{"compound": "CdZnSe2", "space_group": "P3m1", "method": "PBEsol+D3(BJ)", "volume per atom [Å3/atom]": 24}
{"compound": "cubic BaMoSe3", "space_group": "Pm-3m", "method": "rMS-RPBEl", "volume per atom [Å3/atom]": 26}
{"compound": "BaAuAg", "space_group": "C2/m", "method": "GGA-PBEsol", "volume per atom [Å3/atom]": 27}
{"compound": "Zr2Ti2C3N", "space_group": "R-3m", "method": "GGA-PBEsol", "volume per atom [Å3/atom]": 11}
{"compound": "orthorhombic Ta2Al3", "space_group": "Cmcm", "system": "under an applied pressure of 10 GPa", "method": "r²SCAN", "volume per atom [Å3/atom]": 15}
{"compound": "LaRuC2", "space_group": "Cmcm", "method": "PET-OMAD-S (machine-learned potential)", "volume per atom [Å3/atom]": 14}
{"compound": "orthorhombic W3Nb", "space_group": "Cmcm", "method": "r²SCAN", "volume per atom [Å3/atom]": 16}
{"compound": "monoclinic Cs2HfO3", "space_group": "P2_1/c", "method": "GGA-PBEsol", "volume per atom [Å3/atom]": 25}
{"compound": "orthorhombic Sc4VP5", "space_group": "Immm", "method": "GGA-PBEsol", "volume per atom [Å3/atom]": 17}
{"compound": "cubic Rb2LiCdF6", "space_group": "Fm-3m", "system": "+1% (001) biaxial strain", "method": "r²SCAN", "volume per atom [Å3/atom]": 15}
{"compound": "Co2Ni2AgAl5", "space_group": "P2/m", "method": "r²SCAN", "volume per atom [Å3/atom]": 12}
{"compound": "CdAg3", "space_group": "P63/mmc", "method": "vdW-DF2", "volume per atom [Å3/atom]": 21}
{"compound": "orthorhombic Co3RuPtNi3", "space_group": "Fmmm", "method": "r²SCAN", "volume per atom [Å3/atom]": 12}
{"compound": "orthorhombic Ni3Fe", "space_group": "Pmmn", "system": "-1% (001) biaxial strain", "method": "EAM (force field)", "volume per atom [Å3/atom]": 11, "lab value": "unstrained Ni3Fe (Pm-3m): volume 11.14 Å³/atom (diffraction)"}
{"compound": "monoclinic Ta9Ir", "space_group": "C2/m", "system": "+2% [010] uniaxial strain", "method": "SevenNet-l3i5 (machine-learned potential)", "volume per atom [Å3/atom]": 18}
{"compound": "D019 WCo3", "space_group": "P6_3/mmc", "system": "-0.8% (10-10) biaxial strain", "method": "r²SCAN", "remark": "doubtful", "volume per atom [Å3/atom]": 11, "lab value": "unstrained WCo3 (P63/mmc): volume 11.69 Å³/atom (diffraction)"}
{"compound": "monoclinic Li3NbO4", "space_group": "C2/m", "method": "MACE-MPA-0+D3(BJ) (machine-learned potential)", "volume per atom [Å3/atom]": 9, "lab value": "volume 9.39 Å³/atom (20 K, diffraction)"}
{"compound": "Cs3CrO8", "space_group": "I-42m", "method": "AM05", "volume per atom [Å3/atom]": 18}
{"compound": "hexagonal GaBN2", "space_group": "P-6m2", "system": "under an applied pressure of 1 GPa", "method": "PET-MAD-S 1.6+D3(BJ) (machine-learned potential)", "volume per atom [Å3/atom]": 12}
{"compound": "triclinic Au8In2Bi", "space_group": "P-1", "method": "r²SCAN", "volume per atom [Å3/atom]": 20}
{"compound": "Kr", "space_group": "Fm-3m", "method": "PET-OMat-S+D3(BJ) (machine-learned potential)", "volume per atom [Å3/atom]": 52}
{"compound": "tetragonal Ag3CuS2", "space_group": "I4_1/a", "method": "PET-MAD-S 1.6 (machine-learned potential)", "volume per atom [Å3/atom]": 19, "lab value": "Ag3CuS2 (I41/amd): volume 18.41 Å³/atom (diffraction)"}
{"compound": "monoclinic In2O3", "space_group": "C2/m", "system": "under an applied pressure of 5 GPa", "method": "GGA-PBEsol", "volume per atom [Å3/atom]": 12, "lab value": "In2O3 (R-3c) at ambient pressure: volume 12.61 Å³/atom (diffraction)"}
{"compound": "trigonal AuPd2SnBi", "space_group": "P3m1", "method": "GGA-PBEsol", "volume per atom [Å3/atom]": 22}